Calculated properties

alpha-Sn (Fd-3m), +0.75% biaxial strain in the (001) plane
functional: DFT-PBEsol
remark: without LO-TO splitting
maximum zone-center phonon frequency (no LO-TO splitting): 180 cm-1
expt.: Sn (alpha-Sn, diamond structure, Fd-3m): highest zone-centre phonon = 197 cm⁻¹ (film, Raman spectroscopy)

SnCd3Se3Te (P4mm, #99)
functional: DFT (LDA)
remark: without LO-TO splitting
maximum zone-center phonon frequency (no LO-TO splitting): 166 cm-1

antiperovskite Cr3GaN (Pm-3m, #221)
functional: SevenNet-0 (machine-learned potential)
remark: without LO-TO splitting
maximum zone-center phonon frequency (no LO-TO splitting): 611 cm-1

AlB2-type YB2
functional: DFT-PBE
remark: without LO-TO splitting
maximum zone-center phonon frequency (no LO-TO splitting): 597 cm-1

In2SeS (P-6m2)
functional: PBE+D3(BJ)
remark: without LO-TO splitting
maximum zone-center phonon frequency (no LO-TO splitting): 272 cm-1

beryllium chloride (BeCl2) (P-3m1, #164)
functional: PBE+D3(BJ)
remark: without LO-TO splitting
maximum zone-center phonon frequency (no LO-TO splitting): 528 cm-1

scandium gallium oxide (ScGaO3) (R32, #155)
functional: SevenNet-l3i5 (machine-learned potential)
remark: without LO-TO splitting
maximum zone-center phonon frequency (no LO-TO splitting): 630 cm-1

wurtzite ZnSe (P6_3mc, #186), under biaxial strain of +1% in the (0001) plane
functional: DFT-PBE
remark: without LO-TO splitting
maximum zone-center phonon frequency (no LO-TO splitting): 202 cm-1
expt.: unstrained ZnSe (zinc blende, F-43m): highest zone-centre phonon = 205 cm⁻¹ (powder, 300 K, Raman scattering)

ZrO2 (P42/nmc)
functional: SevenNet-l3i5 (machine-learned potential)
remark: without LO-TO splitting
maximum zone-center phonon frequency (no LO-TO splitting): 637 cm-1
expt.: highest zone-centre phonon = 648 cm⁻¹ (tetragonal, powder, Raman spectroscopy)

Ir-Cu-Al compound IrCu3Al8 (C2, #5)
functional: SevenNet-0 (machine-learned potential)
remark: without LO-TO splitting
maximum zone-center phonon frequency (no LO-TO splitting): 310 cm-1

ordered Sn0.25Si0.75O2 (P3, #143)
functional: rigid-ion Morse (force field)
remark: without LO-TO splitting
maximum zone-center phonon frequency (no LO-TO splitting): 1082 cm-1

Ti-W-Ag-Cu compound TiWAgCu (P4mm, #99)
functional: PET-OMat-S (machine-learned potential)
remark: without LO-TO splitting
maximum zone-center phonon frequency (no LO-TO splitting): 234 cm-1

magnesium zinc oxide (Mg5ZnO6) (P2/m, #10), +1.5% shear deformation between [001] and [100]
functional: DFT-PBE
remark: without LO-TO splitting
maximum zone-center phonon frequency (no LO-TO splitting): 614 cm-1

trigonal Te, under biaxial strain of -1.5% in the (10-10) plane, other dimensions fixed
functional: DFT (LDA)
remark: without LO-TO splitting
maximum zone-center phonon frequency (no LO-TO splitting): 128 cm-1
expt.: unstrained Te (crystalline tellurium (helical chains), P3121): highest zone-centre phonon = 144 cm⁻¹ (Raman spectroscopy)

TaSSe (P3m1, #156), in the unit cell of HfSSe
functional: optB88-vdW
remark: without LO-TO splitting
maximum zone-center phonon frequency (no LO-TO splitting): 300 cm-1

half-Heusler YPtBi, under biaxial strain of -4.5% in the (111) plane, other dimensions fixed
functional: PET-OMat-S (machine-learned potential)
remark: without LO-TO splitting
maximum zone-center phonon frequency (no LO-TO splitting): 186 cm-1

HfZrO4 (I-4m2)
functional: DFT-PBEsol
remark: without LO-TO splitting
maximum zone-center phonon frequency (no LO-TO splitting): 629 cm-1

ReO3-type WO3, under biaxial strain of -1% in the (110) plane
functional: PET-OMAD-S (machine-learned potential)
remark: without LO-TO splitting
maximum zone-center phonon frequency (no LO-TO splitting): 624 cm-1

YLuSi2O7 (C2)
functional: DFT-PBEsol
remark: without LO-TO splitting
maximum zone-center phonon frequency (no LO-TO splitting): 1073 cm-1

ordered CdS0.25Se0.5Te0.25 (P3m1, #156), under biaxial strain of +2% in the (0001) plane
functional: PET-OMAD-S (machine-learned potential)
remark: without LO-TO splitting
maximum zone-center phonon frequency (no LO-TO splitting): 263 cm-1

indium vanadium oxide (InVO3) (Pnma, #62)
functional: PET-OMat-S (machine-learned potential)
remark: without LO-TO splitting
maximum zone-center phonon frequency (no LO-TO splitting): 643 cm-1

ordered W0.5Mo0.5OS (P-6m2, #187)
functional: PBE+D3(BJ)
remark: without LO-TO splitting
maximum zone-center phonon frequency (no LO-TO splitting): 665 cm-1

strontium magnesium germanide (SrMgGe) (F-43m, #216)
functional: vdW-DF-cx
remark: without LO-TO splitting
maximum zone-center phonon frequency (no LO-TO splitting): 209 cm-1

1T-TiSe2 (P-3m1, #164)
functional: vdW-DF-C09
remark: without LO-TO splitting
maximum zone-center phonon frequency (no LO-TO splitting): 308 cm-1